DFT results

| Crystal | Space group | Case | expt. | Method | Remark | Result |
|---|---|---|---|---|---|---|
| tetragonal yttrium iron boride YFeB | P4/nmm | - | - | r²SCAN | doubtful: it includes the strain energy of another functional's geometry | formation energy -0.29 eV per atom |
| tetragonal BaMn₂Bi₂ intermetallic | I4/mmm | (100)-oriented surface, 4.5 Å film | - | PBEsol | not the ground state | mean NN distance 2.832 Å; slab thickness between the outermost nuclei 3.449 Å; shortest interatomic contact 2.679 Å |
| Zn4STe3 | P1 | neutral Te vacancy (site 2 of 3), 32-atom cell, from the pure elements | - | OFR2 | doubtful: it includes the strain energy of another functional's geometry | ΔEf 3.42 eV |
| tetragonal Cu₄Pd₂Co₈NiPt | I4/mmm | - | - | LDA | - | formation energy 0.12 eV per atom |
| monoclinic RhNiCu₂Al₄ intermetallic | C2 | point defect Pt_Ni, 1 in 4 | - | PBEsol | - | substitution energy E_sub -0.59 eV |
| tetragonal beryllium aluminum telluride BeAl₂Te₄ | I-4 | - | - | HSE06 | - | calculated largest energy gap near the Fermi level 2.502 eV; calculated E_LUMO − E_HOMO 2.502 eV |
| orthorhombic B₅PAs₂Sb₂ | Imm2 | neutral point defect V_Sb (site 1 of 2), 50-atom cell, from the pure elements | - | HSE06 | doubtful: it includes the strain energy of another functional's geometry | ΔEf 5.29 eV |
| Ba5Au2O8 | I4/mmm | - | - | SevenNet-l3i5+D3(BJ) (machine-learned potential) | - | formation energy -1.97 eV per atom |
| tetragonal Ti₂VMo₅ intermetallic | I4/mmm | neutral point defect Ti_Mo (next to 8 Mo), 32-atom cell | - | HSE06 | - | electronic DOS in a window of about ±0.4 eV centered on the Fermi energy 0.965 states/eV per atom |
| orthorhombic strontium scandium sulfide SrSc₂S₄ | Cmcm | - | SrSc2S4 (Pnma): volume = 21.44 Å³/atom (diffraction) | MACE-MPA-0 (machine-learned potential) | - | atomic volume 21.9 Å³ per atom |
| MnAlSi | Pnma | neutral Si-on-Mn antisite, 24-atom cell | - | LDA | doubtful: the moment doesn't fit the electron count, so bands are partly filled on this k-mesh | total magnetization of the cell 1.879 μ_B; largest local spin magnetic moment μ_spin 0.579 μ_B |
| Y2RuAgC | P4/mmm | Ta substituting for Y, 1 in 12 | - | HSE06 | - | electronic DOS in a window of about ±0.4 eV centered on the Fermi energy 0.338 states/eV per atom |
| tetragonal AgZnGa intermetallic | I4mm | point defect Cd_Zn, 1 in 9 | - | HSE06 | - | substitution energy E_sub 0.17 eV |
| Mg3NiO4 | Pm-3m | Pd substituting for Ni, 1 in 8 | - | HSE06 | - | calculated largest energy gap near the Fermi level 3.114 eV; calculated E_LUMO − E_HOMO 3.114 eV; total magnetization of the cell 0.000 μ_B; largest local spin magnetic moment μ_spin 1.686 μ_B |
| monoclinic Mg₆SSe₅ | C2/m | (010)-oriented surface, 11.5 Å film | - | GAM | - | γ_surf 0.51 J/m2 |
| monoclinic niobium molybdenum platinum silicide NbMo₂Pt₂Si₆ | Cm | - | - | r²SCAN | - | formation energy -0.33 eV per atom |
| tetragonal Y₈Ge₅Te | I-4 | point defect Ni_Ge (site 1 of 2), 1 in 10 | - | r²SCAN | - | substitution energy E_sub 1.85 eV |
| tantalum tungsten tin sulfide TaW₂SnS₈ | - | two-dimensional (2D) nanosheet | - | r²SCAN | - | cell length a 3.311 Å; b lattice parameter 11.69 Å; distance between the outermost atomic planes 3.126 Å |
| orthorhombic CdHg₃S₂Te₂ | Amm2 | neutral point defect V_Hg (site 2 of 2), 32-atom cell | - | HSE06 | - | calculated largest energy gap near the Fermi level 0.286 eV; calculated E_LUMO − E_HOMO 0.000 eV |
| trigonal tin platinum selenide Sn₂PtSe₆ | P-31m | two-dimensional (2D) nanosheet, 4 layers | - | rVV10 | - | electron affinity 4.93 eV |
| trigonal InBPSb | P3m1 | - | - | r²SCAN+D3(BJ) | - | atomic volume 21.4 Å³ per atom |
| Ti2Ru4PtAl3 | R3m | (11-20) surface, 6.4 Å film | - | vdW-DF2 | - | workfunction 4.89 eV |
| monoclinic SrZnB₂O₅ | C2 | neutral point defect Arᵢ, 27-atom cell | - | v2-sregTM | - | calculated largest energy gap near the Fermi level 3.745 eV; calculated E_LUMO − E_HOMO 3.745 eV |
| monoclinic scandium niobium oxide ScNbO₄ | C2/c | - | ScNbO4 (P2/c): optical gap = 4.8 eV (from a fit with excitons, not a Tauc plot, at room temperature, by diffuse reflectance, on a powder) | LDA | - | calculated minimum direct energy gap 3.428 eV |
| Ti3AuH3 | Pm-3n | neutral Au vacancy, 28-atom cell | - | vdW-DF | - | electronic DOS in a window of about ±0.4 eV centered on the Fermi energy 0.724 states/eV per atom |
| PtSbSe | Pmn21 | (010) surface, 10.3 Å film | - | HSE06 | - | workfunction 4.40 eV |
| orthorhombic W₅Ag₃ intermetallic | Immm | - | - | MS1 | - | calculated band gap 0.00 eV |
| monoclinic In₃Se₂S₂ | C2/m | (010)-oriented surface, 7.7 Å film | - | r²SCAN | - | electron affinity 3.82 eV |
| LaPdAgSn2 | P4/nmm | neutral H interstitial, 30-atom cell, from the pure elements | - | PBEsol | - | ΔEf 0.17 eV |
| Ni7Al3 | C2/m | - | - | MEAM (force field) | - | K0 173 GPa |
| V₂AlC MAX phase | - | point defect Zr_V, 1 in 16 | - | r²SCAN | - | substitution energy E_sub 0.58 eV |
| trigonal lead iodide PbI₂ | P3m1 | - | PbI2 (R-3m): volume = 41.84 Å³/atom (diffraction) | r²SCAN+rVV10 | - | atomic volume 42.4 Å³ per atom |